monoclinic yttrium oxide | MACE-MPA-0 (machine-learned potential) | B0 144 GPa [experiment: bulk modulus = 159 GPa (powder, pressure-volume equation of state)]
WGePbO₆ [P2], 0.5 GPa | PBEsol | unit-cell parameter a 5.877 Å | b 5.194 Å | c-axis lattice parameter 5.911 Å | density 5.326 g cm⁻³ | mean distance to the closest neighbouring atom 1.795 Å | minimum first-shell distance around O 1.692 Å
HfSi3CGe3 [Pmm2] | PET-MAD-S 1.6 (machine-learned potential) | volume 19.6 Å³/atom
CdO [Fm-3m], at 4 GPa | PBE+SOC | density of states within about 0.2 eV of the Fermi energy 0.036 states/eV per atom
GaBP2 [P-4m2], at 10 GPa | PBEsol | volume 14.4 Å³/atom
WMoO6, sheet | r2SCAN (remark: doubtful) | conduction band minimum below the vacuum level 7.29 eV
ordered Mg₀.₂₅Zn₀.₇₅O [Cm], +1.2% (100) biaxial strain | HSE06@PBE | computed band-gap energy 3.13 eV [experiment: Mg0.25Zn0.75O (alloy, P63mc): band gap = 3.83 eV (film, optical absorption)]
ordered Ga₀.₂Al₀.₈As [R3m], ε_[0001] = +2.4%, uniaxial | GFN1-xTB (tight binding) | volume 22.4 Å³/atom
Ca2ZrSnO6 [P4/mmm] | rigid-ion Morse (force field) (remark: without LO-TO splitting) | highest phonon wavenumber at q = 0 (without LO–TO splitting) 979 cm^-1
Sn₂HfTiO₆ [Amm2], constrained to the Pb₂HfTiO₆ lattice | mBJ (remark: doubtful) | CBM effective mass 1.35 m0
ordered Ta₀.₅Nb₀.₅Al₅ [P312], +1.5% (0001) biaxial strain | r2SCAN | E_strain 4.060 meV atom⁻¹ | half-trace of the in-plane stress tensor (compression negative) 2.795 GPa
Ge₃Sb₂Se₃Te₃ [C2/m] | PBEsol | volume 26.3 Å³/atom
VB₃Si [P2₁/c] | PBE | enthalpy of formation -0.18 eV/atom
Nb₄CN₃ [Imm2] | MACE-MPA-0 (machine-learned potential) | volume 11.1 Å³/atom
PtNiAs [P4/nmm], on the lattice of RhNiAs | LAK | computed band-gap energy 0.00 eV
ordered W₀.₅Mo₀.₅N [P3m1], -2.4% (0001) biaxial strain | PBE | unit-cell parameter a 2.789 Å | c-axis lattice parameter 11.67 Å | density 13.00 g cm⁻³ | mean distance to the closest neighbouring atom 2.147 Å | minimum first-shell distance around N 2.121 Å | first-shell N bond distance (max.) 2.237 Å
WSiC₂ [P6₃mc], -2% (0001) biaxial strain | PBEsol | computed band-gap energy 0.00 eV
Ti₃V₃Al₂C₄ [P-3m1] | PBEsol | density 4.800 g cm⁻³ | mean distance to the closest neighbouring atom 2.155 Å | unit-cell parameter a 2.971 Å | c-axis lattice parameter 18.03 Å | mean first-shell distance ⟨R⟩ for the V site 2.043 Å
CaF2 [P42/mnm] | PBEsol | density 2.755 g cm⁻³ | mean distance to the closest neighbouring atom 2.242 Å | unit-cell parameter a 5.155 Å | c-axis lattice parameter 3.541 Å | minimum distance from Ca to any other atom 2.242 Å [experiment: CaF2 (CaF2 type, Fm-3m): density = 3.18 g/cm³]
PbMgSSe [Pm], 1 GPa | rev-vdW-DF2 | first-shell Mg bond distance (max.) 3.290 Å | relative volume change -2.331 %
CsCl-type TiZn | HSE06 | computed band-gap energy 0.00 eV
AuScO₂ [P4mm] | PBE (remark: doubtful: it includes the strain energy of another functional's geometry) | enthalpy of formation -1.48 eV/atom
RbK₅Cr₂O₇ [Pc] | PBE+U | volume 19.7 Å³/atom
Mg₂GeSiO₆ [R3], -2.4% (0001) biaxial strain | PBE+D3(BJ) | computed Eg (direct) 5.228 eV
ScTe2Sb3Se [R3m], -3% biaxial strain in the (10-10) plane, other dimensions held | PBE | computed band-gap energy 0.00 eV
TiTaNi2Al4 [Pmm2] | revTPSS | density of states at the Fermi level 0.648 states/eV per atom
GaBNP [P3m1], 15 GPa | MACE-MPA-0 (machine-learned potential) | lowest q = 0 optical phonon frequency ν_opt (minus sign if imaginary) 124.8 cm^-1
In3PAsSb [P3m1] | PBEsol | volume 29.3 Å³/atom
ordered Ta₀.₅Nb₀.₅Ru [P4/mmm], +0.8% (001) biaxial strain | PBEsol (remark: doubtful) | E_strain 1.715 meV atom⁻¹
LiCdH₂ [P4/mmm] | r2SCAN | unit-cell parameter a 3.948 Å | c-axis lattice parameter 3.036 Å | density 4.260 g cm⁻³ | mean distance to the closest neighbouring atom 2.103 Å | minimum first-shell distance around Cd 1.974 Å | first-shell Cd bond distance (max.) 1.974 Å
CdCu3SnSiO8 [R3m], -1% biaxial strain in the (0001) plane | PBEsol (remark: doubtful: the gap is so narrow that the bands may be inverted) | CBM effective mass 1.68 m0
Y₅Sb₃ [P6₃/mcm], ε_[1-100] = +1%, uniaxial | PBEsol | volume 26.7 Å³/atom